- vacancy-ordered double perovskite cesium hexaiodotellurate, +0.8% isotropic strain within the (001) plane: DFT-PBEsol energy relative to the unstrained cell 0.230 meV/atom, mean in-plane stress, positive in tension 0.122 GPa
- altaite (lead(II) telluride), +0.75% isotropic strain within the (001) plane: PET-OMat-S (machine-learned potential) energy relative to the unstrained cell 1.217 meV/atom, mean in-plane stress, positive in tension 0.719 GPa
- tr3-calcium disilicide, uniaxial [1-100] strain of +2.4%: DFT-PBEsol electron-phonon coupling constant λ 0.166, electrons' mean free path at 300 K 13.92 nm
- B3 zinc(II) oxide, at 2 GPa: DFT-PBEsol (remark: without LO-TO splitting) highest zone-center phonon 396 cm⁻¹; vs measured: ZnO (P63mc): highest zone-centre phonon = 552 cm⁻¹ (the silent B1 mode, at 10 K, by inelastic neutron scattering, on a single crystal)
- PtIr3 (Pm-3m): DFT-PBEsol density of states within about 0.4 eV of the Fermi level 1.213 states/eV per atom, shear modulus (Hill average) 191.1 GPa, Young's modulus (Hill average) 487.5 GPa, highest zone-centre vibration of the computed cell 196.7 cm⁻¹, energy of mixing from Pt and Ir in the Fm-3m structure 91.28 meV/atom, Poisson's ratio (Hill average) 0.276
- SnNi2Lu (Fm-3m), cell parameters taken from LuPd2Sn: AM05 density of states within about 0.2 eV of the Fermi level 0.746 states/eV per atom, mean Fermi velocity 3.755 10⁵ m/s, largest spin moment on one atom 0.000 μB
- NiMo3 (Pm-3m): EAM (force field) shear modulus (Hill average) 29.96 GPa, Young's modulus (Hill average) 82.11 GPa, elastic constant C11 118.6 GPa, elastic constant C12 99.12 GPa, elastic constant C44 60.67 GPa, Poisson's ratio (Hill average) 0.370
- δ′-NbN (P63/mmc), -2.4% biaxial strain in the (0001) plane: DFT-PBEsol resistivity from phonons at 300 K (in the basal plane) 15.97 μΩ cm, resistivity from phonons at 300 K (along c) 13.09 μΩ cm, electron-phonon coupling constant λ 0.165, electrons' mean free path at 300 K 17.38 nm; vs measured: unstrained NbN (cubic, Fm-3m): resistivity = 58 μΩ cm; unstrained NbN (phase not stated): resistivity = 60 μΩ cm (293 K), electron–phonon coupling constant = 0.95 (femtosecond pump-probe reflectivity)
- rutile stannic oxide, at 12 GPa: DFT-PBEsol hole mass (harmonic mean over directions) 1.313 m_e
- rock-salt scandium monophosphide: DFT-PBE volume 18.8 Å³ per atom; vs measured: volume = 18.74 Å³/atom (diffraction)
- Na4H3Cl (Pm-3m): AM05 electron effective mass 0.48 electron masses
- SnAs (I4mm): DFT-PBEsol density 6.640 g/cm³, mean distance to the nearest neighbour 2.704 Å, lattice constant a 3.955 Å, lattice constant c 6.193 Å, mean distance from the As site to its 5 nearest neighbours 2.800 Å
- hcp Sc (P63/mmc), -4.5% uniaxial strain along [0001]: PW91 lowest optical phonon at the zone centre (negative if imaginary) 147.0 cm⁻¹
- half-Heusler lithium zinc arsenide: PET-OMat-S (machine-learned potential) formation energy -0.52 eV per atom
- B2 AuMg (Pm-3m), uniaxial [001] strain of -1.6%: DFT-PBEsol volume 17.3 Å³ per atom; vs measured: unstrained AuMg (Pm-3m): volume = 17.31 Å³/atom (diffraction)
- Ru3WTi2 (P4/mmm): PET-OMat-S (machine-learned potential) lowest optical phonon at the zone centre (negative if imaginary) 100.1 cm⁻¹
- rock-salt titanium mononitride, uniaxial [110] strain of -3.6%: MEAM (force field) (remark: without LO-TO splitting) highest zone-center phonon 582 cm⁻¹
- matlockite-type BaFCl (P4/nmm): PET-OMAD-S (machine-learned potential) volume 22.7 Å³ per atom; vs measured: volume = 23.56 Å³/atom (diffraction)
- cobalt monotelluride (P6_3/mmc): DFT-PBE (remark: doubtful) density of states within about 0.2 eV of the Fermi level 0.955 states/eV per atom
- cubic mercuric telluride (F-43m): HSEsol theoretical band gap 0.00 eV; vs measured: band gap = 0 eV (a semimetal, at an unstated temperature)
- wurtzite ZnS (P63mc), +1.5% biaxial strain in the (0001) plane: PBE0@PBE theoretical smallest direct gap 4.129 eV; vs measured: unstrained ZnS (2H, P63mc): band gap = 3.91 eV (2 K, gap at Gamma)
- Zn2BeS2Se (P3m1), +3% isotropic strain within the (0001) plane: GW (G0W0 from LDA) theoretical smallest direct gap 2.854 eV
- strontium disilicide (P6/mmm): r²SCAN+D3(BJ)-ATM density of states within about 0.2 eV of the Fermi level 0.540 states/eV per atom, mean Fermi velocity 6.629 10⁵ m/s
- chalcopyrite cadmium germanium diarsenide: PET-OMAD-S (machine-learned potential) volume 25.0 Å³ per atom
- Ga2Al2Sr (P-3m1): DFT-PBEsol volume 23.5 Å³ per atom
- C15 yttrium dialuminide: DFT (LDA) density of states within about 0.2 eV of the Fermi level 0.643 states/eV per atom
- carbon (Fd-3m), -1% isotropic strain within the (001) plane: revPBE theoretical smallest direct gap 5.557 eV; vs measured: unstrained C (diamond, Fd-3m): smallest direct gap = 7.02 eV (single crystal, 295 K, type IIb, optical)
- rock-salt AgCl (Fm-3m): DFT-PBEsol (remark: without LO-TO splitting) highest zone-center phonon 117 cm⁻¹; vs measured: highest zone-centre phonon = 105 cm⁻¹ (290 K, far-infrared reflection)
- CsCl-type PdBe: DFT-PBEsol bulk modulus 194 GPa
- Li5Ba (P6/mmm): DFT-r2SCAN phonon-limited resistivity at 300 K 31.3 μΩ cm
- CsCl-type WTa, (1,1) superlattice: DFT-r2SCAN volume 16.8 Å³ per atom
- ZrHfCN (P3m1): DFT-PBEsol lowest optical phonon at the zone centre (negative if imaginary) 163.7 cm⁻¹, resistivity from phonons at 300 K (in the basal plane) 34.91 μΩ cm, resistivity from phonons at 300 K (along c) 17.79 μΩ cm, electron-phonon coupling constant λ 0.511, electrons' mean free path at 300 K 5.992 nm